Calculated properties

Calculations on PdTe2 in P-3m1 with optB88-vdW yield a volume of 26.0 Å³ per atom. Experiment gives PdTe2 (P-3m1) a volume of 23.90 Å³/atom (113 K, diffraction).
Calculations on CuTlO2 in P63/mmc with SevenNet-0 (machine-learned potential) yield a formation energy of -0.61 eV per atom.
With DFT-PBE, we obtain for BaVS3 in P6_3/mmc a density of states within about 0.2 eV of the Fermi level of 0.699 states/eV per atom, a spin polarisation near the Fermi level of 81.25 % and a largest spin moment on one atom of 0.980 μB.
Calculations on InSb3SeTe5 in Cm with PBE+D3(BJ) yield a density of 6.680 g/cm³, a mean distance to the nearest neighbour of 2.862 Å, a lattice constant a of 15.40 Å, a lattice constant b of 4.279 Å, a lattice constant c of 9.029 Å and a β of the conventional cell of 90.13 °.
With DFT-PBE, we obtain for MgCu2O4 in I4_1/a (at 6 GPa) an electron effective mass of 2.03 electron masses.
Calculations on InI3 in P2_1/c (-3% equibiaxial strain in (001)) with rev-vdW-DF2 yield a volume of 41.6 Å³ per atom.
Calculations on alpha-LiAlO2 in R-3m (+1% biaxial strain in the (0001) plane) with DFT-PBE yield a strain normal to the (0001) plane of -0.219 %.
Calculations on Sr3As4 in Fdd2 with DFT-r2SCAN yield an electron effective mass of 0.38 electron masses.
Calculations on Ni3Sn4 in C2/m (+1% equibiaxial strain in (001)) with DFT-PBEsol yield a volume of 17.7 Å³ per atom. When unstrained Ni3Sn4 (C2/m) is measured, the volume is 17.86 Å³/atom (diffraction).
With PET-OMat-S (machine-learned potential), we obtain for NaLiTe2 in P63/mmc a volume of 28.8 Å³ per atom.
Calculations on a sheet of MnBiSbTe4 with DFT-HSE06 yield an electron affinity of 3.80 eV.
With DFT-r2SCAN, we obtain for ScP2S4Cl in P4/mmm a volume of 22.4 Å³ per atom.
Calculations on weberite-type Y3TaO7 in C222_1 with DFT-PBEsol yield a formation energy of -3.53 eV per atom.
Calculations on FeTaO2Se2 in P2/m ([001] axis strained uniaxially by -1.5%) with DFT-PBEsol yield a lattice constant a of 5.670 Å, a lattice constant b of 3.082 Å, a lattice constant c of 5.546 Å, a density of 7.585 g/cm³, a mean distance to the nearest neighbour of 2.164 Å and a shortest distance from Fe to its first shell of neighbours of 2.127 Å.
With PET-OMAD-S (machine-learned potential), we obtain for Cd3SnTe4 in P4/mmm a formation energy of -0.28 eV per atom.
With DFT-PBE, we obtain for MnFePtNi in Pmmm (+3% uniaxial strain along [100], other dimensions held) a mean distance to the nearest neighbour of 2.668 Å, a shortest distance from Fe to its first shell of neighbours of 2.668 Å and a longest distance from Fe to its first shell of neighbours of 2.677 Å.